Calculated properties

## Ti2C [R-3m], (11-20) surface, 4.6 Å film
LDA results
vacuum work function: 2.9 eV

## HfZrTaSe<sub>6</sub>, free-standing 2D crystal
PW91 results
vacuum work function: 5.1 eV

## NiAs-type NiBi (10-10), 10.9 Å thick layer
PBE results
vacuum work function: 4.1 eV

## YScN2 [P4/mmm], (110) surface, 11.7 Å film
LDA results
vacuum work function: 3.6 eV

## Co (111) [Fm-3m, #225], 6.1 Å thick layer
revPBE results
vacuum work function: 4.9 eV
lab value: Co (fcc, Fm-3m): work function 5 eV

## Mo<sub>3</sub>WSi<sub>8</sub> (010) [Immm, #71], 3.9 Å thick layer
rSCAN results
vacuum work function: 4.6 eV

## PtNiGeSi [Pmn21], (100) surface, 7.1 Å film
PBE results
vacuum work function: 4.7 eV

## W<sub>2</sub>AlN (10-10) [P6<sub>3</sub>/mmc, #194], 4.9 Å thick layer
PBE results
vacuum work function: 4.5 eV

## Hf2Zr2C3N [R-3m], (11-20) surface, 8.2 Å film
LDA results
vacuum work function: 3.3 eV

## HfTiMo<sub>2</sub>Si<sub>4</sub> (100) [C2/m, #12], 12.5 Å thick layer
PBEsol results
vacuum work function: 4.0 eV

## B1 TiC (110), 12.3 Å thick layer
WC results
vacuum work function: 3.9 eV
lab value: work function 3.7 eV ((110) face)

## Ca<sub>2</sub>CuO<sub>2</sub>Br<sub>2</sub>, Te<sub>Br</sub> in a sheet, 1-in-8 replacement
optB88-vdW results
remark: doubtful
vacuum work function: 5.7 eV

## TiCu (11-20) [P-6m2, #187], 6.6 Å thick layer
LDA results
vacuum work function: 3.4 eV

## LaCu<sub>2</sub>Si<sub>2</sub> (100) [I4/mmm, #139], 6.2 Å thick layer
r2SCAN+rVV10 results
vacuum work function: 4.0 eV

## BaHfSe<sub>6</sub>, free-standing 2D crystal
rVV10 results
remark: doubtful
vacuum work function: 5.7 eV

## Co2FeAl [Fm-3m], (110) surface, 4.0 Å film
PBE results
vacuum work function: 4.7 eV

## TiSnSe<sub>4</sub> [C2/m, #12], free-standing 2D crystal, 1 ML
PBEsol results
vacuum work function: 5.7 eV

## TiMoN<sub>2</sub> (11-20) [P-6m2, #187], 7.1 Å thick layer
PBE results
vacuum work function: 3.6 eV

## Ti<sub>2</sub>NbN<sub>3</sub> (001) [I4/mmm, #139], 6.5 Å thick layer
PBE results
vacuum work function: 3.1 eV

## α-Zr (0001), 7.7 Å thick layer
optB88-vdW results
vacuum work function: 3.8 eV
lab value: Zr (P63/mmc): work function 4.05 eV (photoelectric measurement)

## AuBe [P213], (001) surface, 4.7 Å film
r²SCAN results
vacuum work function: 4.7 eV

## CoPI [Pca2<sub>1</sub>, #29], free-standing 2D crystal, 1 ML
LDA results
vacuum work function: 5.1 eV

## ZrSnS2Se2 [Pm], sheet, 1 layer
PBE+D3(BJ) results
remark: doubtful
vacuum work function: 6.0 eV

## rock-salt TiN [Fm-3m], (001) surface, 14.9 Å film
PBE results
vacuum work function: 2.9 eV
lab value: TiN (Fm-3m): work function 3.74 eV

## hcp Cu (0001), 4.1 Å thick layer
PBEsol results
remark: doubtful
vacuum work function: 4.9 eV
lab value: Cu (phase not stated): work function 4.42 eV (W0 in W = W0 + alpha T, extrapolated to 0 K, thermionic emission)

## bcc Sr (311), 6.5 Å thick layer
PBEsol results
vacuum work function: 2.6 eV
lab value: Sr (Fm-3m): work function 2.74 eV (approximate, photoelectric threshold)

## OsSe2 [Pnnm], (010) surface, 14.9 Å film
PBEsol results
vacuum work function: 5.0 eV

## NbW (010) [Cmmm, #65], 11.2 Å thick layer
PBE results
vacuum work function: 4.6 eV

## RuPtGeSi (001) [P2<sub>1</sub>, #4], 4.9 Å thick layer
PBE results
vacuum work function: 4.5 eV

## anatase IrO<sub>2</sub> (110), 4.1 Å thick layer
PBEsol results
vacuum work function: 5.3 eV

## VGeSn (010) [Fdd2, #43], 6.7 Å thick layer
r²SCAN results
remark: doubtful
vacuum work function: 4.4 eV

## rocksalt LuS (001), 8.0 Å thick layer
PBEsol results
vacuum work function: 2.5 eV